Compound, Symmetry, Method, Result, experimental value
trigonal Bi4GeTe7, "P-3m1, #164", HSE, calculated direct band gap 1.01 eV; calculated E_gap with SO coupling 0.00 eV, "band gap = 0.22 eV (0 K, intrinsic conductivity against temperature), band gap = 0.22 eV (0 K)"
tetragonal MgHgSi2As4, "I-42m, #121", r2SCAN+rVV10, calculated direct band gap 0.28 eV; calculated E_gap with SO coupling 0.19 eV, -
CdZnSe2, P-4m2, r2SCAN+rVV10, calculated direct band gap 1.28 eV, "CdZnSe2 (alloy, F-43m): band gap = 2.1 eV (experimental value quoted from Adachi's 2009 compilation)"
orthorhombic KZnPO4, "Pna21, #33", HSE, calculated direct band gap 6.12 eV, -
monoclinic SnGe2O6, "C2, #5", HSE, calculated direct band gap 4.62 eV, -
orthorhombic CsGdMo2O8, "Pccm, #49", HSE, calculated direct band gap 5.07 eV, -
rhombohedral HgGa4Sb4Te, "R3m, #160", HSE, calculated direct band gap 0.45 eV; calculated E_gap with SO coupling 0.18 eV; mass per unit volume 6.04 g/cm3; formation energy with respect to competing phases 7 meV per atom, -
Cs3Bi7Se12, Cm, HSE, calculated direct band gap 1.14 eV, -